Simulation summary

CoCu2 in I4/mmm, #139 by PET-OMat-S (machine-learned potential) (remark: without LO-TO splitting) → highest Γ-point phonon frequency 241 1/cm
Ni3Au3Sn2 in R-3m, #166, biaxially strained by +1.5% in the (11-20) plane by optB86b-vdW → electronic DOS in a window of about ±0.2 eV centered on the Fermi energy 0.461 states/eV per atom
Ge5STe4 in Cm, #8, biaxially strained by +2.4% in the (001) plane by HSE06@PBE → theoretical smallest valence-to-conduction band gap at the same k-point 1.019 eV
rock-salt HfN in Fm-3m by WC → average volume per atom 11.4 A^3/atom [experiment: volume 11.53 Å³/atom (diffraction)]
Ru2SiO in P-6m2, #187 by DFT (PBE) → electronic DOS in a window of about ±0.2 eV centered on the Fermi energy 0.946 states/eV per atom
WSeTe in P63mc, #186 by DFT-LDA → average volume per atom 21.7 A^3/atom
WMoC in Pna21 by DFT (r2SCAN) → formation energy per atom -0.11 eV/atom
germanium carbide in P63/mmc, #194 by rev-vdW-DF2 → average volume per atom 16.2 A^3/atom